DFT results

Experimentally, unstrained WS2 (P63/mmc) has a highest zone-centre phonon of 438.3 cm⁻¹ (powder, 300 K, infrared reflectance). With rev-vdW-DF2, we obtain for 3R-WS2 (space group R3m) (+2.4% uniaxial strain along [1-100]) (remark: without LO-TO splitting) a highest phonon wavenumber at q = 0 (without LO–TO splitting) of 421 1/cm.

With HSE12, we obtain for Ag2AuTlTiO4 (space group No. 111) (remark: without LO-TO splitting) a highest phonon wavenumber at q = 0 (without LO–TO splitting) of 671 1/cm.

With PBEsol, we obtain for Ag2AlAsS4 (space group P1) (remark: without LO-TO splitting) a highest phonon wavenumber at q = 0 (without LO–TO splitting) of 463 1/cm.

Calculations on Sn2CGe (space group No. 122) with PET-OMAD-S (machine-learned potential) (remark: without LO-TO splitting) yield a highest phonon wavenumber at q = 0 (without LO–TO splitting) of 552 1/cm.

With r2SCAN, we obtain for Ti3MoSi2 (space group No. 65) (remark: without LO-TO splitting) a highest phonon wavenumber at q = 0 (without LO–TO splitting) of 378 1/cm.

With r2SCAN, we obtain for Cr3WSb8 (space group No. 89) (-1.2% (110) biaxial strain) (remark: without LO-TO splitting) a highest phonon wavenumber at q = 0 (without LO–TO splitting) of 212 1/cm.

With PBEsol, we obtain for SnZnS2 (space group R-3m) (remark: without LO-TO splitting) a highest phonon wavenumber at q = 0 (without LO–TO splitting) of 254 1/cm.

Calculations on ordered AlP0.25As0.75 (space group No. 25) (uniaxial strain ε = -3% along [001]) with r2SCAN (remark: without LO-TO splitting) yield a highest phonon wavenumber at q = 0 (without LO–TO splitting) of 426 1/cm.

Calculations on MgZnSi2Sb3P (space group P1) (+0.8% uniaxial strain along [001]) with r2SCAN (remark: without LO-TO splitting) yield a highest phonon wavenumber at q = 0 (without LO–TO splitting) of 422 1/cm.

With PBEsol, we obtain for Nb2Ru (space group No. 164) (at 8 GPa) (remark: without LO-TO splitting) a highest phonon wavenumber at q = 0 (without LO–TO splitting) of 263 1/cm.

With PBEsol, we obtain for ScAlN2 (space group Amm2) (remark: without LO-TO splitting) a highest phonon wavenumber at q = 0 (without LO–TO splitting) of 729 1/cm.

With r2SCAN, we obtain for Y2CoPtB (space group No. 123) (-1.5% (110) biaxial strain) (remark: without LO-TO splitting) a highest phonon wavenumber at q = 0 (without LO–TO splitting) of 817 1/cm.

Calculations on AuGeAs2 (space group No. 12) (+2% (100) biaxial strain) with MACE-MPA-0 (machine-learned potential) (remark: without LO-TO splitting) yield a highest phonon wavenumber at q = 0 (without LO–TO splitting) of 215 1/cm.

With r2SCAN, we obtain for Cs2Cd2SnTe4 (space group C2/m) (-3% uniaxial strain along [100]) (remark: without LO-TO splitting) a highest phonon wavenumber at q = 0 (without LO–TO splitting) of 161 1/cm.

Calculations on MgHg3S3Te (space group Pmn21) with r2SCAN (remark: without LO-TO splitting) yield a highest phonon wavenumber at q = 0 (without LO–TO splitting) of 339 1/cm.

With r2SCAN, we obtain for KAlSnO4 (space group No. 82) (remark: without LO-TO splitting) a highest phonon wavenumber at q = 0 (without LO–TO splitting) of 845 1/cm.

Calculations on ordered Cs0.5Rb0.5NaTiO3 (space group No. 38) (uniaxial strain ε = +2.4% along [100]) with PBEsol (remark: without LO-TO splitting) yield a highest phonon wavenumber at q = 0 (without LO–TO splitting) of 803 1/cm.

Calculations on RaAuTeF (space group No. 129) with PBEsol (remark: without LO-TO splitting) yield a highest phonon wavenumber at q = 0 (without LO–TO splitting) of 220 1/cm.

In the lab, Si0.5Ge0.5 (diamond-type random alloy, Fd-3m) shows a highest zone-centre phonon of 490 cm⁻¹ (film, 300 K, Raman scattering). With SevenNet-l3i5 (machine-learned potential), we obtain for zinc-blende SiGe (space group F-43m) (+1.5% uniaxial strain along [110]) (remark: without LO-TO splitting) a highest phonon wavenumber at q = 0 (without LO–TO splitting) of 337 1/cm.

Calculations on corderoite (Hg3S2Cl2) (space group No. 199) with PBEsol (remark: without LO-TO splitting) yield a highest phonon wavenumber at q = 0 (without LO–TO splitting) of 313 1/cm.

With r2SCAN, we obtain for LiLu2RuO6 (space group P21/c) (-2.4% uniaxial strain along [010]) (remark: without LO-TO splitting) a highest phonon wavenumber at q = 0 (without LO–TO splitting) of 696 1/cm.

Calculations on KHBr2 (space group No. 166) with r2SCAN (remark: doubtful: two programs disagree under PBEsol; without LO-TO splitting) yield a highest phonon wavenumber at q = 0 (without LO–TO splitting) of 836 1/cm.

Calculations on YCuHfS4 (space group No. 74) with PBEsol (remark: without LO-TO splitting) yield a highest phonon wavenumber at q = 0 (without LO–TO splitting) of 362 1/cm.

With PET-MAD-S 1.6+D3(BJ) (machine-learned potential), we obtain for Ag2CdSiTe4 (space group I-42m) (on the lattice of Ag2CdGeTe4) (remark: without LO-TO splitting) a highest phonon wavenumber at q = 0 (without LO–TO splitting) of 337 1/cm.

With r2SCAN, we obtain for Ni2Cu3 (space group No. 164) (remark: without LO-TO splitting) a highest phonon wavenumber at q = 0 (without LO–TO splitting) of 301 1/cm.

Calculations on SrAg2GaS4 (space group No. 121) with MACE-MPA-0 (machine-learned potential) (remark: without LO-TO splitting) yield a highest phonon wavenumber at q = 0 (without LO–TO splitting) of 309 1/cm.

With rev-vdW-DF2, we obtain for SiAsS (space group No. 2) (uniaxial strain ε = +1.2% along [100]) (remark: doubtful: it relaxed to a cell whose proportions differ from the given one's by over 8%; without LO-TO splitting) a highest phonon wavenumber at q = 0 (without LO–TO splitting) of 518 1/cm.

Calculations on Li3H3As2 (space group No. 6) with PBEsol (remark: without LO-TO splitting) yield a highest phonon wavenumber at q = 0 (without LO–TO splitting) of 2026 1/cm.

Calculations on BaAg2SiSe4 (space group No. 121) (+1.5% (001) biaxial strain, out-of-plane dimension fixed) with HSE06 (remark: without LO-TO splitting) yield a highest phonon wavenumber at q = 0 (without LO–TO splitting) of 409 1/cm.

Calculations on ordered In0.25Ga0.5Al0.25Sb (space group No. 12) with r2SCAN (remark: without LO-TO splitting) yield a highest phonon wavenumber at q = 0 (without LO–TO splitting) of 215 1/cm.

Calculations on ordered Sr0.8Ba0.2S (space group No. 139) with SevenNet-l3i5+D3(BJ) (machine-learned potential) (remark: without LO-TO splitting) yield a highest phonon wavenumber at q = 0 (without LO–TO splitting) of 249 1/cm.

With r2SCAN+D3(BJ)-ATM, we obtain for MgCd2Se3 (space group No. 156) (remark: without LO-TO splitting) a highest phonon wavenumber at q = 0 (without LO–TO splitting) of 320 1/cm.